Simulation summary

Ag2ScMg in #123 by PET-OMat-S (machine-learned potential) -> ΔE_f -0.3 eV atom⁻¹
Ga3AuSc2 in #156 by DFT-HSE06 (remark: doubtful: it includes the strain energy of another functional's geometry) -> ΔE_f -0.7 eV atom⁻¹
Na2MnSnS4 in I-4 by DFT-HSE06 (remark: doubtful: the result may have an error that comes from the set-up or the analysis) -> strong-absorption onset (α = 10 μm⁻¹) 2.987 eV
La2SiBr2 in P-3m1 by rev-vdW-DF2 -> lowest optical phonon frequency at Γ (imaginary shown as negative) 66.48 cm-1
PbI2, isolated sheet by DFT-PBEsol -> electron effective mass m* 0.25 m_e
Al5Ga3PAs7 in #6 by GFN1-xTB (tight binding) -> mean atomic volume 22 Å³ per atom
Re4Fe2PtPd3 in P4mm, on the lattice of Re4Fe2PtNi3 by DFT-HSE06 -> electronic density of states near the Fermi level (within about 0.2 eV) 0.545 states/eV per atom, DOS spin polarization near E_F 6.06 %, largest local spin magnetic moment μ_spin 2.699 μB
GaGeSb in #164 by LAK -> electronic density of states near the Fermi level (within about 0.2 eV) 0.043 states/eV per atom
Ta4Nb4Mo in I4/mmm by PET-OMat-S (machine-learned potential) -> elastic modulus C44 11.11 GPa, Poisson's ratio (Hill) 0.447, polycrystalline longitudinal sound velocity 4.147 km/s, transverse wave speed c_T in a polycrystalline solid 1.289 km/s, Debye temperature from elastic constants 167.0 K
Nb4Cu in Fmmm by BEEF-vdW -> electronic density of states near the Fermi level (within about 0.2 eV) 0.912 states/eV per atom
Au7Ir in #225 by mBEEF -> mean atomic volume 16 Å³ per atom
Pd4MnSc5 in #123 by DFT-PBEsol -> calculated VBM–CBM gap 0.0 eV
CuRu3Ti4 in #12 by BEEF-vdW (remark: doubtful: it includes the strain energy of another functional's geometry) -> energy difference ΔE with respect to the Pmmm ordered configuration 0.305 meV atom⁻¹
Sn5CdTe6 in #12, (001) plane strained biaxially by +3% by DFT-PBEsol -> energy difference ΔE with respect to the unstrained lattice 9.635 meV atom⁻¹, ⟨σ_∥⟩ (tension positive) 1.681 GPa
CuPt-ordered GaInAs2 in #160 by TASK -> median optical excitation energy 4.555 eV
TiHfO4 in #113, under biaxial strain of +1% in the (001) plane, other dimensions fixed by DFT-PBEsol -> directional harmonic mean hole mass ⟨1/m_h*⟩⁻¹ 2.607 m_e, energy difference ΔE with respect to the unstrained lattice 3.004 meV atom⁻¹, ⟨σ_∥⟩ (tension positive) 4.478 GPa
Ir2Mo5Ti in #115 by DFT-r2SCAN -> lattice parameter a 4.986 Å, unit-cell edge length c 4.946 Å, D_calc 12.32 g cm⁻³, average nearest-neighbour interatomic distance 2.538 Å
Ag4Pd3Mn in #71, alternating spin-up and spin-down (110) planes by DFT-r2SCAN -> electronic density of states near the Fermi level (within about 0.4 eV) 0.290 states/eV per atom, largest local spin magnetic moment μ_spin 4.274 μB, energy relative to the FM-initialized state 22.43 meV per Mn atom
Hg2Cd2S3Se in #6 by DFT-r2SCAN -> mean atomic volume 27 Å³ per atom
IrMo3N in #221 by DFT-r2SCAN -> Poisson's ratio (Hill) 0.276, polycrystalline longitudinal sound velocity 6.663 km/s, transverse wave speed c_T in a polycrystalline solid 3.706 km/s, Debye temperature from elastic constants 516.2 K
Zn2CdMg2Se5 in #119 by DFT-r2SCAN -> ΔE_f -1.1 eV atom⁻¹
ZnMgO2 in #8 by HSE06@PBE -> calculated VBM–CBM gap 3.6 eV [measured: Mg0.5Zn0.5O (alloy): band gap = 4.5 eV (film, metastable solid solution)]
In2Bi2Se5 in P-3m1 by sX-LDA -> calculated VBM–CBM gap 0.0 eV
Zn2Cd2SrBaN4 in #38 by PET-MAD-S 1.6 (machine-learned potential) -> ΔE_f -0.1 eV atom⁻¹
TaN in #189 by PET-MAD-S 1.6 (machine-learned potential) -> ΔE_f -1.3 eV atom⁻¹ [measured: TaN (hexagonal): formation enthalpy = -252.5 kJ/mol]
GeSi4C5 in #156, lattice fixed to that of SnSi4C5 by DFT-PBEsol -> elastic modulus C33 429.3 GPa, elastic modulus C44 141.3 GPa, Poisson's ratio (Hill) 0.120, polycrystalline longitudinal sound velocity 10.32 km/s, transverse wave speed c_T in a polycrystalline solid 6.777 km/s, Debye temperature from elastic constants 982.1 K
BaGe2 in #139 by MACE-MPA-0 (machine-learned potential) -> Voigt–Reuss–Hill shear modulus 13.57 GPa, E_Hill 37.11 GPa, total energy with respect to the I41/amd structure 220.2 meV atom⁻¹, Poisson's ratio (Hill) 0.367, polycrystalline longitudinal sound velocity 3.300 km/s, transverse wave speed c_T in a polycrystalline solid 1.511 km/s
MoW3S8 in #44, under biaxial strain of -3% in the (010) plane, other dimensions fixed by GFN1-xTB (tight binding) (remark: doubtful: it relaxed to a cell whose proportions differ from the given one's by over 8%) -> directional harmonic mean hole mass ⟨1/m_h*⟩⁻¹ 0.961 m_e, energy difference ΔE with respect to the unstrained lattice 23.49 meV atom⁻¹, ⟨σ_∥⟩ (tension positive) -7.789 GPa
Li2Na2KRb3Te4 in #42 by PET-OMat-S (machine-learned potential) -> ΔE_f -1.0 eV atom⁻¹
MoTa2Se4Te2 in #156, (0001) plane strained biaxially by +3% by HSE12s+SOC -> calculated VBM–CBM gap 0.0 eV
alpha-cristobalite GeO2 in #92, ε_[100] = +1%, uniaxial by SCAN+rVV10 -> calculated VBM–CBM gap 4.0 eV [measured: unstrained GeO2 (rutile, P42/mnm): band gap = 4.68 eV (10 K, optical absorption)]
ScCo5 in P6/mmm by DFT-r2SCAN -> mean atomic volume 13 Å³ per atom